First-principles data

monoclinic Au2 Cl1 I5 Rb2 (space group Cm) (-3% biaxial (100) strain at constant perpendicular cell length) was studied in mBJ, where its calculated smallest direct gap equals 0.444 eV. Within HSE06@PBE, InGaAlSb3 (space group Imm2) is found to have a calculated smallest direct gap of 0.880 eV. Within PBE+D3(BJ), trigonal Ga1 In3 Se4 (space group P3m1) ((11-20) biaxial strain, ε = +1%) is found to have a calculated smallest direct gap of 0.340 eV. Within revPBE, rhombohedral In1 O3 Sc1 (space group R32) ((0001) biaxial strain, ε = -1%) is found to have a calculated smallest direct gap of 3.370 eV. Within HSE06@PBE, GeSi2 (space group Cm) (+1.5% biaxial strain in the (001) plane) is found to have a calculated smallest direct gap of 1.108 eV. Within HSE06@PBE, tetragonal Al1 In1 Sb2 (space group P-4m2) (at 2 GPa) is found to have a calculated smallest direct gap of 1.346 eV. Within HSE06, a freestanding sheet of Ga1 In1 Te2 is found to have a calculated smallest direct gap of 1.974 eV. Within HSE06@PBE, monoclinic Ge1 S8 Sb4 Sn1 (space group Cm) is found to have a calculated smallest direct gap of 0.817 eV. Within PBE, monoclinic Cd4 S1 Se1 Te2 (space group Pm) (remark: doubtful: the gap is so narrow that the bands may be crossed or inverted) is found to have a calculated smallest direct gap of 0.107 eV. Cd4Hg2SSe5 (space group P3m1) (-0.5% uniaxial strain along [0001]) was studied in r2SCAN, where its calculated smallest direct gap equals 0.271 eV. Within PBE, hexagonal lanthanum trichloride (space group P63/m) (cell parameters taken from LaBr3) is found to have a calculated smallest direct gap of 3.315 eV. In the lab, LaCl3 (hexagonal, P63/m) shows a band gap of 7.0 eV (single crystal, Ce-doped). Ga4TeSe2S (space group Cm) (+2.4% biaxial strain in the (001) plane, other dimensions held) was studied in HSE06@PBE, where its calculated smallest direct gap equals 1.345 eV. Within HSE06, a sheet of Bi2SeS2 is found to have a calculated smallest direct gap of 1.961 eV. Within HSE06@PBE, tetragonal Br6 Cs2 Pb1 Sn1 (space group P4/mmm) is found to have a calculated smallest direct gap of 1.672 eV. Cd4Si3GeN8 (space group P1) (on the lattice of Zn4Si3GeN8) was studied in WC, where its calculated smallest direct gap equals 2.541 eV. hexagonal Al1 B5 N6 (space group P-6m2) was studied in HSE06, where its calculated smallest direct gap equals 4.039 eV. trigonal Cr1 S2 Se2 W1 (space group P3m1) ((0001) biaxial strain, ε = -1%) was studied in HSE06, where its calculated smallest direct gap equals 1.050 eV. Within vdW-DF-C09, α-lithium aluminium oxide (uniaxial [1-100] strain of +0.8%) is found to have a calculated smallest direct gap of 6.171 eV. Within rVV10, 1:2 ordered perovskite barium magnesium niobium oxide (-3.6% [0001] uniaxial strain, lateral dimensions fixed) is found to have a calculated smallest direct gap of 2.989 eV. Within PBE0@PBE, tetragonal Cd1 Mg2 O4 Pb1 (space group P4mm) is found to have a calculated smallest direct gap of 2.900 eV. Within PBE0@PBE, a sheet of CPH6F is found to have a calculated smallest direct gap of 6.773 eV. alpha-cristobalite SiO2 (space group P41212) was studied in mBJ, where its calculated smallest direct gap equals 8.829 eV. In experiments on SiO2 (P42/mnm), the optical gap is 8.75 eV (single crystal, 290 K, optical absorption threshold). Within HSE06@PBE, paraelectric antimony sulphoiodide (uniaxial [010] strain of -1.2%) is found to have a calculated smallest direct gap of 2.432 eV. In the lab, unstrained SbSI (paraelectric, Pnma) shows a smallest direct gap of 1.88 eV (along c, 298 K, E parallel to c, absorption edge). tetragonal O6 Pb1 Sr2 Ti1 (space group P4mm) (uniaxial [100] strain of +1%) was studied in PBEsol, where its calculated smallest direct gap equals 1.375 eV.